First-principles data

Ag4Zn (space group C2/m), (001) face, 9.0 Å thick film by HSE06 => calculated band gap 0.0 eV
MgTaRh2 (space group P4/mmm), (110) face, 10.7 Å thick film by r2SCAN => calculated band gap 0.0 eV
Rh2NiAl3 (space group P4/mmm) by HSE06 => calculated band gap 0.0 eV
Zr4N4AtI3 (space group Fmm2) by rev-vdW-DF2 => calculated band gap 1.1 eV
Ca2CrNbO6 (space group P21/c), (010) surface, 8.2 Å film by PBEsol+DMFT (remark: not the ground state) => calculated band gap 2.0 eV
GaTaO4 (space group C2/m), (110) surface, 10.8 Å film by r2SCAN => calculated band gap 4.2 eV; vs expt.: bulk GaTaO4 (P2/c): band gap = 4.61 eV (powder, diffuse reflectance)
MoWRh6Al4 (space group I4/mmm) by optPBE-vdW => calculated band gap 0.0 eV
MnV2S6 (space group C2/m), 2D form, 2L by PBEsol+DMFT => calculated band gap 0.0 eV
In4AlN2As3 (space group R3m), (11-20) surface, 7.8 Å film by r²SCAN+rVV10 => calculated band gap 0.7 eV
Au5Al, (10-10) film, about 13 Å thick ({11-20} on the underlying hexagonal axes), with Ag for the outermost Au by HISS => calculated band gap 0.0 eV
CsRbCaCl4 (space group I4mm), (100) surface, 10.6 Å film by HSE06 => calculated band gap 5.9 eV
Hf2ZrCo3 (space group P4/mmm), (110) face, 8.8 Å thick film by HSE06 => calculated band gap 0.0 eV